Computed values

C3NH5Br, 2D sheet
functional: SCAN
computed widest gap near the Fermi level: 4.224 eV
computed gap between filled and empty levels: 4.224 eV

BeCd3Te4 in P-43m
functional: HSE06 hybrid DFT
computed widest gap near the Fermi level: 2.024 eV
computed gap between filled and empty levels: 2.024 eV

Cd3SeTe2 in Cc, I substituting for Se, 1 in 6
functional: DFT (PBEsol)
computed widest gap near the Fermi level: 0.508 eV
computed gap between filled and empty levels: 0.000 eV

tetragonal In2Ga3AlSb6 in P-4m2, substitutional Ge impurity at the Sb site (Ge_Sb) (site 1 of 3), 1 in 12
functional: HSE06 hybrid DFT
computed widest gap near the Fermi level: 0.545 eV
computed gap between filled and empty levels: 0.000 eV

orthorhombic InGa2Al4P7 in Imm2, neutral Ga on the P site (Ga_P) (site 2 of 7), 28-atom cell
functional: HSEsol
remark: doubtful: a hybrid seldom loses a moment, so this one has probably kept a false state from its start
computed widest gap near the Fermi level: 0.843 eV
computed gap between filled and empty levels: 0.000 eV
net spin moment of the cell: 0.000 μB
largest spin moment on one atom: 0.000 μB

monoclinic WAlO4 in C2/m, substitutional vanadium impurity at the W site, 1 in 6
functional: r2SCAN meta-GGA
computed widest gap near the Fermi level: 1.179 eV
computed gap between filled and empty levels: 1.179 eV

cubic Rb2AgCoCl6 in Fm-3m, substitutional Sn impurity at the Co site (Sn_Co), 1 in 4
functional: HISS
computed widest gap near the Fermi level: 1.904 eV
computed gap between filled and empty levels: 0.000 eV
net spin moment of the cell: 7 μB
largest spin moment on one atom: 2.717 μB

Mg3CdSn2O6 in Pm
functional: HSE06+D3
computed widest gap near the Fermi level: 2.090 eV
computed gap between filled and empty levels: 2.090 eV

monoclinic InGa3P3Sb in Pm, substitutional Cd impurity at the In site (Cd_In), 1 in 4
functional: HSE06 hybrid DFT
computed widest gap near the Fermi level: 0.429 eV
computed gap between filled and empty levels: 0.000 eV

tetragonal Al2CS in P-4m2, substitutional As impurity at the C site (As_C), 1 in 8
functional: DFT (PBEsol)
computed widest gap near the Fermi level: 0.500 eV
computed gap between filled and empty levels: 0.000 eV

orthorhombic SeO2 (selenium(IV) oxide) in Pmc2_1, substitutional Au impurity at the Se site (Au_Se) (site 2 of 2), 1 in 8
functional: B3PW91
computed widest gap near the Fermi level: 2.304 eV
computed gap between filled and empty levels: 2.304 eV
net spin moment of the cell: 1 μB
largest spin moment on one atom: 0.341 μB

trigonal Ba3SrTa2O9 in P-3m1
functional: TASK
computed widest gap near the Fermi level: 4.680 eV
computed gap between filled and empty levels: 4.680 eV

trigonal NaSnGaF6 in P312
functional: DD-RSH-CAM
computed widest gap near the Fermi level: 7.340 eV
computed gap between filled and empty levels: 7.340 eV

rorisite (CaFCl) in P4/nmm
functional: HISS
computed widest gap near the Fermi level: 8.080 eV
computed gap between filled and empty levels: 8.080 eV

triclinic CaAsSe3 in P1, substitutional I impurity at the Se site (I_Se) (site 4 of 6), 1 in 18
functional: mBJ
remark: doubtful: the cell, or its vacuum, may be too small for this result
computed widest gap near the Fermi level: 0.378 eV

monoclinic Al6N2P3As in Cm, substitutional Sb impurity at the N site (Sb_N) (site 1 of 2), 1 in 6
functional: r2SCAN+rVV10
computed widest gap near the Fermi level: 0.664 eV
computed gap between filled and empty levels: 0.664 eV

In2Ga4Te3S3, 2D sheet
functional: HSE06 hybrid DFT
computed widest gap near the Fermi level: 2.215 eV
computed gap between filled and empty levels: 2.215 eV

Ba4CoTaO8 in Cmmm
functional: AK13
computed widest gap near the Fermi level: 0.861 eV
computed gap between filled and empty levels: 0.783 eV

Ga3Al4As7 in Imm2, neutral As-on-Al antisite (site 1 of 2), 28-atom cell
functional: HSE12
computed widest gap near the Fermi level: 0.797 eV
computed gap between filled and empty levels: 0.797 eV

AgGaS2 in Pna21, Cl substituting for S (site 2 of 2), 1 in 16
functional: DFT (PBEsol)
computed widest gap near the Fermi level: 0.804 eV
computed gap between filled and empty levels: 0.000 eV
lab value: AgGaS2 (Pna21): band gap = 2.7 eV (nanostructure, 295 K, optical absorption)

Cd4Zn4S5Te3 in P3m1, Se substituting for S (site 5 of 5), 1 in 15
functional: HSE06 hybrid DFT
computed widest gap near the Fermi level: 0.654 eV
computed gap between filled and empty levels: 0.654 eV

monoclinic Ga3AlAs2Sb2 in C2
functional: HSE06 hybrid DFT
computed widest gap near the Fermi level: 0.770 eV
computed gap between filled and empty levels: 0.770 eV

monoclinic MgCo2V2O8 in C2/m
functional: HLE16
computed widest gap near the Fermi level: 0.352 eV
computed gap between filled and empty levels: 0.352 eV

monoclinic Cd4ZnSeTe4 in Cm
functional: HSE06 hybrid DFT
computed widest gap near the Fermi level: 1.346 eV
computed gap between filled and empty levels: 1.346 eV

trigonal LiSrCrF6 in P312, neutral missing F atom (v_F), 27-atom cell
functional: HSE06 hybrid DFT
computed widest gap near the Fermi level: 3.310 eV
computed gap between filled and empty levels: 3.310 eV
net spin moment of the cell: 10 μB
largest spin moment on one atom: 3.606 μB

orthorhombic Ba2In2O5 (barium indium oxide) in Ima2, substitutional Tl impurity at the In site (Tl_In) (4-fold site), 1 in 8
functional: HSE06 hybrid DFT
computed widest gap near the Fermi level: 1.915 eV
computed gap between filled and empty levels: 1.915 eV
lab value: Ba2In2O5 (Ima2): optical gap = 2.94 eV (at an unstated temperature, by diffuse reflectance spectroscopy, on a polycrystal)

monoclinic Cs3IrF6 in C2/m
functional: HSE06 hybrid DFT
computed widest gap near the Fermi level: 4.678 eV
computed gap between filled and empty levels: 4.678 eV

monoclinic LaY5N6 in C2/m
functional: HSE06 hybrid DFT
computed widest gap near the Fermi level: 1.070 eV
computed gap between filled and empty levels: 1.070 eV

B-niobia
functional: DD-PBE0
computed widest gap near the Fermi level: 4.244 eV
computed gap between filled and empty levels: 4.244 eV
lab value: Nb2O5 (amorphous): band gap = 3.4 eV

Bi2Ge3O9 in P63/m, Ir substituting for Bi, 1 in 4
functional: HSE06 hybrid DFT
computed widest gap near the Fermi level: 3.221 eV
computed gap between filled and empty levels: 3.221 eV

rhombohedral Ba2PI in R-3m
functional: HSE06 hybrid DFT
computed widest gap near the Fermi level: 2.042 eV
computed gap between filled and empty levels: 2.042 eV

stannite Cu2CdSnSe4 in I-42m
functional: N12
computed widest gap near the Fermi level: 0.531 eV
computed gap between filled and empty levels: 0.000 eV
lab value: band gap = 0.96 eV (tetragonal)